Simulation summary

| Compound | Space group | Case | Method | Remark | Result | experiment |
|---|---|---|---|---|---|---|
| AlInO<sub>3</sub> | P6<sub>3</sub>/mmc | - | GGA-PBEsol | without LO-TO splitting | highest optical phonon frequency at Γ 760 cm^-1 | - |
| Ge<sub>5</sub>Si<sub>7</sub> | P3m1 | - | SevenNet-l3i5 (machine-learned potential) | - | volume 21.7 Å³/atom | - |
| ZnSO<sub>4</sub> (zinc sulphate) | F-43m | at 3 GPa | PET-OMat-S (machine-learned potential) | without LO-TO splitting | highest optical phonon frequency at Γ 1153 cm^-1 | - |
| SnHfCd<sub>4</sub>O<sub>8</sub> | P2/m | at 7.5 GPa | r²SCAN | - | unit-cell edge length a 5.523 Å; length of lattice vector b 3.173 Å; lattice parameter c 9.841 Å; density 8.425 g/cc; ⟨d<sub>NN</sub>⟩ 2.112 Å; shortest bond length from Cd to its first coordination sphere 2.228 Å | - |
| PtFe<sub>2</sub>CrTi<sub>4</sub> | R3m | - | GGA-PBEsol | doubtful: it includes the strain energy of another functional's geometry | formation energy per atom -0.47 eV/atom | - |
| Ti<sub>2</sub>ZrHfO<sub>8</sub> | C222 | -1.5% uniaxial strain along [010] | r²SCAN | - | unit-cell edge length a 5.532 Å; length of lattice vector b 9.963 Å; lattice parameter c 5.532 Å; density 5.375 g/cc; ⟨d<sub>NN</sub>⟩ 1.980 Å; shortest bond length from Hf to its first coordination sphere 2.016 Å | - |
| Mo<sub>3</sub>ZrS<sub>8</sub> | Pmm2 | +2.4% biaxial strain in the (010) plane | rev-vdW-DF2 | doubtful: the average over energy may be far from the value at the Fermi level itself, and can even change the other way | electronic density of states near the Fermi level (within about 0.4 eV) 0.314 states/eV per atom | - |
| RbCs<sub>3</sub>F<sub>4</sub> | Cmmm | - | GGA-PBE | - | unit-cell edge length a 8.537 Å; length of lattice vector b 12.07 Å; lattice parameter c 4.263 Å; density 4.237 g/cc; ⟨d<sub>NN</sub>⟩ 2.987 Å; shortest bond length from Rb to its first coordination sphere 2.956 Å | - |
| NiFe<sub>2</sub>Ru | P4/mmm | at 5 GPa | GGA-PBE | - | dilatation ΔV/V -4.234 % | - |
| dhcp Al | P63/mmc | - | TPSS | - | volume 16.2 Å³/atom | Al (Fm-3m): volume 16.60 Å³/atom (diffraction) |
| η2-CuAl | C2/m | - | GGA-PBE | - | unit-cell edge length a 12.10 Å; length of lattice vector b 4.098 Å; lattice parameter c 6.923 Å; density 5.329 g/cc; ⟨d<sub>NN</sub>⟩ 2.472 Å; conventional unit-cell parameter β 124.7 ° | density 5.31 g/cm³ (η) |
| InAlN2 | P-6m2 | - | r²SCAN | - | average electron effective mass 0.16 m_e | - |
| SrGeTeO<sub>6</sub> | P312 | - | HSE06@PBE | - | calculated minimum direct energy gap 5.285 eV | - |
| Co<sub>6</sub>TiTa | P-6m2 | - | GGA-PBE | - | electronic density of states near the Fermi level (within about 0.2 eV) 1.080 states/eV per atom | - |
| fcc silver | - | - | GGA-PBE | - | electronic density of states near the Fermi level (within about 0.2 eV) 0.275 states/eV per atom; Fermi-surface average of v<sub>F</sub> 13.92 10⁵ m/s; isotropic shear modulus μ (Hill approximation) 27.59 GPa; VRH-averaged elastic modulus E 75.21 GPa; stiffness matrix element C11 111.2 GPa; stiffness matrix element C12 81.52 GPa | shear modulus 30 GPa (polycrystal, annealed, commercial purity), Young's modulus 76 GPa (fcc), C11 119 GPa (single crystal), C12 93 GPa (single crystal, 300 K) |
| CdBi2SnS6 | - | sheet | HSE06 | doubtful | valence band maximum below the vacuum level 6.85 eV | - |
| AlGa<sub>2</sub>InO<sub>6</sub> | Cm | +2% uniaxial strain along [001] | HSE06@PBE | - | calculated bandgap 3.58 eV | - |
| hexagonal zinc selenide | - | - | MACE-MPA-0+D3(BJ) (machine-learned potential) | - | stiffness matrix element C44 22.85 GPa; Poisson's ratio (Voigt–Reuss–Hill average) 0.327; longitudinal sound velocity v<sub>l</sub> (polycrystalline) 4.406 km/s; polycrystalline shear wave velocity 2.236 km/s; Debye temperature from elastic constants 262.7 K | ZnSe (F-43m): Poisson's ratio 0.28 (polycrystal, CVD), longitudinal speed of sound 4.37 km/s, transverse speed of sound 2.46 km/s; ZnSe (zincblende, F-43m): Debye temperature 271 K (calorimetric, low-temperature limit) |
| 2H-gallium arsenide | - | - | PW91 | - | volume 24.0 Å³/atom | GaAs (F-43m): volume 22.59 Å³/atom (diffraction) |
| AlZn | R-3m | on the lattice of CdAl | r²SCAN | - | frequency of the lowest Γ-point optical mode (negative values denote imaginary frequencies) 50.35 cm^-1 | - |
| Pb<sub>6</sub>SSe<sub>2</sub>Te<sub>3</sub> | C2 | +0.8% biaxial strain in the (100) plane | GGA-PBE | - | unit-cell edge length a 7.748 Å; length of lattice vector b 13.72 Å; lattice parameter c 7.860 Å; density 7.674 g/cc; ⟨d<sub>NN</sub>⟩ 3.027 Å; shortest bond length from Pb to its first coordination sphere 2.890 Å | - |
| MgIn<sub>2</sub>Se<sub>4</sub> (magnesium indium selenide) | I-42d | - | MACE-MPA-0+D3(BJ) (machine-learned potential) | - | volume 25.8 Å³/atom | - |
| Co<sub>8</sub>MoNbTa<sub>2</sub> | P3m1 | +2.4% biaxial strain in the (0001) plane | GGA-PBE | doubtful | net magnetic moment μ 0.49 μB/atom | - |
| MnTe (manganese telluride) | P6<sub>3</sub>/mmc | - | GGA-PBE | - | net magnetic moment μ 1.02 μB/atom | - |
| ZnMg | Pm-3m | at 5 GPa | LDA | - | volume 15.2 Å³/atom | - |
| Ge<sub>8</sub>Si<sub>7</sub>C | Cm | - | PET-OMat-S (machine-learned potential) | - | compression modulus 77 GPa | - |
| MoWS<sub>2</sub>Se<sub>2</sub> | P-6m2 | - | PBE+D3(BJ) | - | unit-cell edge length a 3.211 Å; lattice parameter c 12.46 Å; density 7.491 g/cc; ⟨d<sub>NN</sub>⟩ 2.468 Å | - |
| V3S2 | R32 | - | PET-OMat-S (machine-learned potential) | - | volume 14.4 Å³/atom | - |
| Fe2PtPdNi2 | P2/m | - | LAK | - | net magnetic moment μ 1.39 μB/atom | - |
| Sn<sub>2</sub>CuAuNi<sub>4</sub> | Amm2 | +0.5% uniaxial strain along [100] | GGA-PBEsol | - | volume 13.6 Å³/atom | - |
| Mn (manganese) | Fm-3m | - | PBE+SOC | doubtful | electronic density of states near the Fermi level (within about 0.2 eV) 1.485 states/eV per atom; Fermi-surface average of v<sub>F</sub> 3.913 10⁵ m/s | - |
| C14 Mn<sub>2</sub>Zr | - | - | GGA-PBEsol | - | volume 13.8 Å³/atom | - |